CuTi2W2 in Cm, ε_[010] = +1%, uniaxial | MACE-MPA-0 (machine-learned potential) | energy relative to the unstrained cell 0.587 meV/atom | uniaxial stress, positive in tension 1.227 GPa
Cr3SiP in P-421m | DFT (PBEsol) | volume 13.1 Å³ per atom
Pd3Ta in Pm-3m | DFT (PBEsol) | bulk modulus 234 GPa
CGeSi2 in P-4m2, ε_[100] = -1%, uniaxial | DFT (PBE) | lattice constant c 5.135 Å | density 3.818 g/cm³ | mean distance to the nearest neighbour 2.075 Å | shortest distance from Si to its first shell of neighbours 1.986 Å | longest distance from Si to its first shell of neighbours 2.005 Å | mean transverse strain 0.582 %
Ag2Au3In2Sn2 in Imm2, -0.75% isotropic strain within the (100) plane | DFT (PBE) | lattice constant a 4.638 Å | lattice constant b 4.650 Å | lattice constant c 19.70 Å | density 9.955 g/cm³ | mean distance to the nearest neighbour 2.818 Å | shortest distance from Au to its first shell of neighbours 2.806 Å
Au2CuIn in P4/mmm, +1% biaxial strain in the (001) plane | DFT (PBE) | volume 17.6 Å³ per atom
AlC4SiZr6 in P-6m2 | DFT (PBEsol) | formation energy -0.86 eV per atom
2H-SeZn | DFT (PBE) | volume 23.6 Å³ per atom [experiment: volume 22.39 Å³/atom (diffraction)]
Au2SnTe4Zn in I-42m, shear strain of +2.25% between the [110] and [001] directions | DFT (r2SCAN) | density of states at the Fermi level 0.137 states/eV per atom
InNi2Sb in P4/mmm | DFT (PBEsol) | mean Fermi velocity 5.205 10⁵ m/s
YNiAl in P-62m | DFT (PBEsol) | calculated band gap 0.00 eV
BeTeO4 in I-4 | DFT (PBEsol) | elastic constant C33 41.20 GPa | elastic constant C44 16.80 GPa | Poisson's ratio (Hill average) 0.188 | longitudinal speed of sound in a polycrystal 3.466 km/s | transverse speed of sound in a polycrystal 2.149 km/s | elastic Debye temperature 286.3 K
GaInNSb in P3m1, +3% isotropic strain within the (0001) plane | DFT (PBEsol) | lattice constant a 3.991 Å | lattice constant c 6.469 Å | density 5.959 g/cm³ | mean distance to the nearest neighbour 2.204 Å | shortest distance from Ga to its first shell of neighbours 1.935 Å | longest distance from Ga to its first shell of neighbours 1.935 Å
TiTaSi4 in F222, +3% uniaxial strain along [100] | PET-OMat-S (machine-learned potential) | volume 14.7 Å³ per atom
CuFeH6K2 in P4/mmm | AM05 | net magnetic moment 0.20 μB per atom
BaClP in Cc, ε_biax = -3% in the (001) plane, all other strains zero | PET-OMAD-S (machine-learned potential) | energy relative to the unstrained cell 12.23 meV/atom | mean in-plane stress, positive in tension -2.368 GPa